Simulation summary

Li2LaAl (Fm-3m), neutral lanthanum monovacancy (VLa), 32-atom cell
functional: optB88-vdW
density of states within about 0.4 eV of the Fermi energy: 0.558 states/eV per atom

LiCrRu2 (Fm-3m)
functional: DFT-PBE
unit-cell edge length a: 5.824 Å
D_calc: 8.778 g/cm³
average nearest-neighbor distance ⟨dNN⟩: 2.522 Å
minimum atomic pair distance r_min: 2.522 Å

1T-tin disulfide, freestanding sheet, 1 layer
functional: PBE+D3(BJ)
computed smallest direct gap: 1.834 eV
experiment: bulk SnS2 (P-3m1): smallest direct gap 2.88 eV (optical measurement)

BiSb5Se3Te6 (Cm)
functional: r2SCAN+rVV10
remark: doubtful: the gap is so narrow that the bands may be inverted
direction-averaged hole mass mh (harmonic mean): 0.102 mₑ